First-principles data

HfTaTi₂Si₄ (hafnium tantalum titanium silicide) [Pmm2, no. 25], at 9 GPa | PBE | density of states within about 0.2 eV of the Fermi level: 0.548 states/eV per atom
GeTe, sheet | WC | electron affinity: 3.48 eV
Y₂BiAlO₆ (yttrium bismuth aluminum oxide) [Fm3̄m, no. 225], at 20 GPa | PBE | lattice constant a: 7.850 Å | density: 6.999 g/cm³ | mean distance to the nearest neighbour: 2.020 Å | mean distance from the Bi site to its 6 nearest neighbours: 2.139 Å
Ba₃Ti₂SnO₉ (barium titanium tin oxide) [Cmmm, no. 65], sheared by +3.38% between the [010] and [100] axes | PBE (remark: doubtful) | mean electron mass: 1.50 m_e
ordered Mo₀.₅W₀.₅N [Imm2, no. 44] | PET-OMat-S (machine-learned potential) | volume: 10.3 Å³/atom
MnIn2O4 [Fd-3m], -0.75% biaxial strain in the (001) plane | PBE+U | largest spin moment on one atom: 4.693 μB
Cu2PbSnS5 [P3m1] | MACE-MPA-0 (machine-learned potential) (remark: doubtful: it includes the strain energy of another functional's geometry) | energy of formation: -0.15 eV/atom
Li3Mn4CoO8 [C2/m] | r2SCAN | largest spin moment on one atom: 4.280 μB
CsCl-type CsAu | LDA | Poisson's ratio (Hill average): 0.313 | longitudinal speed of sound in a polycrystal: 2.007 km/s | transverse speed of sound in a polycrystal: 1.048 km/s | elastic Debye temperature: 109.0 K; vs experiment: Debye temperature 72 K (CsCl type, from Moessbauer data, at 1 bar, Au-197 Moessbauer)
PbSc₂B₂O₇ [R32, no. 155] | MACE-MPA-0 (machine-learned potential) | volume: 17.2 Å³/atom
tetragonal rutile SnO₂ | PBEsol | volume: 12.6 Å³/atom; vs experiment: volume 11.91 Å³/atom (diffraction)
gamma-CuI [F-43m] | PET-OMat-S (machine-learned potential) (remark: doubtful: it includes the strain energy of another functional's geometry) | energy of formation: -0.24 eV/atom; vs experiment: formation enthalpy -0.353 eV/atom (298 K)
ZrSnS₄ (zirconium tin sulfide) [P4̄m2, no. 115] | MACE-MPA-0 (machine-learned potential) | lowest optical phonon at the zone centre (negative if imaginary): 35.28 cm⁻¹
GaBNP [P-6m2] | LDA | volume: 14.7 Å³/atom
BaAg2ZrTe4 [Cmm2], +3% uniaxial strain along [100] | PBEsol | volume: 32.7 Å³/atom
AuCu3-type YSn₃, uniaxial [111] strain of -2.4% | r2SCAN | lowest optical phonon at the zone centre (negative if imaginary): 63.36 cm⁻¹
PbO₂ (lead oxide) [P4₂/mnm, no. 136], at the lattice parameters of MnO₂ | LDA (remark: doubtful: the pseudopotential, basis or grid may have caused an error) | theoretical band gap: 3.91 eV; vs experiment: unstrained PbO2 (β, P42/mnm): optical gap 1.7 eV
ordered Hf₀.₅Zr₀.₅N [P3̄m1, no. 164], 12% unlike-species pairs, P3̄m1 ordering | MS2 (remark: doubtful: it includes the strain energy of another functional's geometry) | energy relative to the P3m1 order: 1.419 meV/atom
InGa₂P₂Sb [Imm2, no. 44] | PBE (remark: doubtful) | density of states within about 0.2 eV of the Fermi level: 0.019 states/eV per atom
SnZn₃Hf₄O₁₂ (tin zinc hafnium oxide) [Im3̄, no. 204] | MACE-MPA-0 (machine-learned potential) | lowest optical phonon at the zone centre (negative if imaginary): -97.48 cm⁻¹
ordered GaP₀.₅As₀.₅ [Pmn2₁, no. 31] | r2SCAN | shear modulus (Hill average): 52.72 GPa | Young's modulus (Hill average): 129.7 GPa | Poisson's ratio (Hill average): 0.230 | Vickers hardness (empirical estimate): 7.961 GPa | longitudinal speed of sound in a polycrystal: 5.625 km/s
SnGe₂Te₃ [P3m1, no. 156] | LDA | shear modulus (Hill average): 30.74 GPa | Young's modulus (Hill average): 74.24 GPa | elastic constant C11: 99.92 GPa | elastic constant C12: 19.76 GPa | elastic constant C13: 26.24 GPa
PbAs₂S₄ [Pnma, no. 62] | HSE06 | theoretical band gap: 1.38 eV
BiFeO₃ (bismuth iron oxide) [R3c, no. 161], +0.5% (0001) biaxial strain | WC (remark: not the ground state) | net moment: 0.63 μB/atom; vs experiment: BiFeO3 (perovskite): saturation moment per atom 0.01 μB (in a saturating field, 5 K, weak ferromagnetism of canted antiferromagnet, epitaxial film, SQUID magnetometry)
Mo-Pt-Ru-Cu compound Mo₉PtRuCu [P4mm, no. 99] | PBEsol | volume: 14.8 Å³/atom
PbSnCl₄ (lead tin chloride) [C2/m, no. 12] | rev-vdW-DF2 | lattice constant a: 10.76 Å | lattice constant b: 4.433 Å | lattice constant c: 7.679 Å | density: 4.367 g/cm³ | mean distance to the nearest neighbour: 2.897 Å | β of the conventional cell: 103.8 °
TaV₂MoO₆ (tantalum vanadium molybdenum oxide) [R3, no. 146], uniaxial [0001] strain of -0.5% | PBE | mean transverse strain: 0.218 %
MoS2, sheet, on the lattice of MoSe2 | PBE0@PBE | theoretical band gap: 2.10 eV
Ta [Im3̄m, no. 229], +1% (001) biaxial strain | PBE | theoretical band gap: 0.00 eV; vs experiment: unstrained Ta (Im-3m): band gap 0 eV (a metal, no gap)
Au₂WS₄ (gold tungsten sulfide) [P4̄2m, no. 111], uniaxial [110] strain of -1.5% | PBE+D3(BJ) | theoretical band gap: 0.69 eV
HfSnO₄ (hafnium tin oxide) [Cmmm, no. 65] | PBEsol | volume: 12.3 Å³/atom
fluorite-type ScH₂ [Fm3̄m, no. 225] | PBEsol | lowest optical phonon at the zone centre (negative if imaginary): 1024 cm⁻¹